Q: What does GGA-PBEsol give for Ca2LaCuSe4 (calcium lanthanum copper selenide) (No. 65)?
A: The enthalpy of formation is -1.53 eV atom⁻¹.

Task: estimate the AM05 result for Ag3CuS2 (silver copper sulfide) (No. 88) ((001)-plane biaxial strain: +1.6%).
Answer: CBM effective mass 0.48 m_0

Q: What does GGA-PBEsol give for the Ag-Cu-Sn compound Ag2CuSn2 (No. 139)?
A: The cell volume per atom is 19.2 Å3/atom.

Task: estimate the GGA-PBEsol result for Nb1 O4 Sb1 (No. 15).
Answer: cell volume per atom 12.7 Å3/atom
Measurements on Nb1 O4 Sb1 (Pna21) find a volume of 13.47 Å³/atom (diffraction).

Q: What does r²SCAN give for CsMg2Be2As3 (cesium magnesium beryllium arsenide) (No. 47)?
A: The cell volume per atom is 23.3 Å3/atom.

Q: What does SCAN+rVV10 give for Bi2 Na2 O2 S1 Se1 (No. 8)?
A: The theoretical band gap E_g is 1.46 eV.

Task: estimate the BEEF-vdW result for W3VS8 (tungsten vanadium sulfide) (No. 187).
Answer: total magnetic moment per atom 0.07 μB/atom

Task: estimate the GGA-PBEsol result for Li2Nb2Se3S (P3m1) (remark: doubtful).
Answer: static dielectric constant κ 16.0

Q: What does GGA-PBEsol give for CrNi6Sb (chromium nickel antimonide) (No. 123) (-1.6% uniaxial strain parallel to [110])?
A: The cell volume per atom is 11.5 Å3/atom.

Task: estimate the DFT-LDA result for Zr3O (R-3c) (+0.75% uniaxial strain along [11-20]).
Answer: cell volume per atom 17.1 Å3/atom
In the lab, unstrained Zr3O (R-3c) shows a volume of 17.83 Å³/atom (diffraction).

Q: What does PET-OMAD-S (machine-learned potential) give for MgAgCl3 (magnesium silver chloride) (No. 148)?
A: The single-crystal elastic constant C44 is 3.88 GPa, the Poisson's ratio (Hill) is 0.415, the aggregate compressional wave velocity V_P is 3.859 km/s, the S-wave velocity of the polycrystalline material is 1.472 km/s and the elastic-constant Debye temperature T_D is 178.6 K.

Task: estimate the PET-MAD-S 1.6 (machine-learned potential) result for PbHgS2 (lead mercury sulfide) (No. 123).
Answer: cell volume per atom 24.1 Å3/atom

Task: estimate the GGA-PBEsol result for the Co-Rh compound CoRh4 (No. 87) (in the IrRh4 lattice).
Answer: S-wave velocity of the polycrystalline material 3.358 km/s and elastic-constant Debye temperature T_D 464.8 K

Q: What does GAM give for Yb3InC (ytterbium indium carbide) (No. 221) (-0.5% uniaxial strain parallel to [111])?
A: The cell volume per atom is 26.4 Å3/atom.

Task: estimate the BEEF-vdW result for CoTi2S4 (C2/m).
Answer: cell volume per atom 15.8 Å3/atom

Q: What does r²SCAN+SOC give for Pd3 S8 Sb2 (No. 164)?
A: The CBM effective mass is 0.41 m_0.

Q: What does WC give for Ba3SnO4 (barium tin oxide) (No. 38)?
A: The cell volume per atom is 19.9 Å3/atom.

Q: What does MACE-MPA-0 (machine-learned potential) give for the Ti-Co-In-Al compound Ti2Co4InAl (No. 123)?
A: The G_H is 72.27 GPa, the polycrystalline Young's modulus (Hill) is 188.2 GPa, the single-crystal elastic constant C11 is 252.3 GPa, the single-crystal elastic constant C12 is 97.13 GPa, the single-crystal elastic constant C13 is 130.8 GPa and the single-crystal elastic constant C33 is 204.4 GPa.

Task: estimate the PBEsol+DMFT result for Sc2Ni2Zn (Immm) (at 4 GPa).
Answer: largest long-lived d-shell local moment in the paramagnetic state 0.000 Bohr magnetons, maximum short-time (τ = 0) d-shell moment 0.985 Bohr magnetons and quasiparticle mass renormalization 1.074

Task: estimate the GGA-PBEsol result for Ge1 O8 Sn3 (No. 47) ((010)-plane biaxial strain: +0.5%).
Answer: CBM effective mass 0.17 m_0

Task: estimate the GGA-PBEsol result for monoclinic AgCNS (+1.5% uniaxial strain parallel to [100]).
Answer: CBM effective mass 0.61 m_0

Q: What does PBEsol+DMFT give for Mn2Fe3Ni5 (P4/mmm)?
A: The largest long-lived d-shell local moment in the paramagnetic state is 2.345 Bohr magnetons and the maximum short-time (τ = 0) d-shell moment is 2.881 Bohr magnetons.

Task: estimate the PET-OMAD-S (machine-learned potential) result for the Ta-Nb-W compound Ta2NbW5 (No. 38).
Answer: S-wave velocity of the polycrystalline material 2.167 km/s and elastic-constant Debye temperature T_D 286.0 K

Q: What does BLYP give for Pd2InTe (palladium indium telluride) (No. 187)?
A: The mean density of states in a window of roughly ±0.2 eV centred on E_F is 0.585 states/eV per atom, the ⟨v_F⟩ is 4.439 10⁵ m/s, the G_H is 23.11 GPa, the polycrystalline Young's modulus (Hill) is 63.01 GPa, the single-crystal elastic constant C11 is 100.0 GPa and the single-crystal elastic constant C12 is 68.75 GPa.